How well do first-principles methods describe FeC2O4·2H2O (C2/c)?

Volume. Calculations give 9.06 Å³/atom with r2SCAN+rVV10, 9.7 Å³/atom with r2SCAN meta-GGA and 9.11 Å³/atom with r2SCAN+U+rVV10. Measurements give 9.97 Å³/atom (293 K, diffraction) and 9.96 Å³/atom (diffraction).